compound; symmetry; functional; volume [Å³ per atom]; experiment
CuFeSc2O5; Pna21; r2SCAN+U; 11; -
NbV3Cr4Al4; P-3m1; r2SCAN meta-GGA; 15; -
Zr2Zn2Sn; Pmmm; r2SCAN meta-GGA; 19; -
Co2VO6; P-31m; r2SCAN meta-GGA; 9; -
CoGaSe3; Pmc21; r2SCAN+rVV10; 21; -
TiTa3C; P21/m; r2SCAN meta-GGA; 15; -
Hg4PoTe3; P3121; r2SCAN+rVV10; 31; -
MgPo; F-43m; r2SCAN+rVV10; 36; -
Na2FePdF7; Imma; r2SCAN+U; 14; -
InRhO2(OH)2; Pm; r2SCAN+rVV10; 9; -
Li3Fe2(P2O7)2; P1; HSE06 hybrid DFT; 12; -
ZnRh2SiS6; Cm; r2SCAN+rVV10; 18; -
BeNiScO4; Pnma; r2SCAN+U; 10; -
FeSc2Te4; P2/m; r2SCAN+rVV10; 27; -
MgFeGa; C2/m; r2SCAN meta-GGA; 15; -
MnCo4Ru2B5; P-3m1; r2SCAN meta-GGA; 9; -
L12 Fe3Pd; Pm-3m; r2SCAN meta-GGA; 13; volume = 13.91 Å³/atom (diffraction)
Au2SbSe3; P-1; r2SCAN+rVV10; 27; -
Mn3Ru4Ir9; R-3m; r2SCAN meta-GGA; 14; -
Mn2Co4Ga; R-3m; r2SCAN meta-GGA; 12; -
ZrFe2Cu; I4/mmm; r2SCAN meta-GGA; 15; -
Sc2RhO5; R-3m; r2SCAN meta-GGA; 14; -
Cu2RuO5; P-1; r2SCAN meta-GGA; 10; -
NaLiCuOF2; P1; r2SCAN meta-GGA; 10; -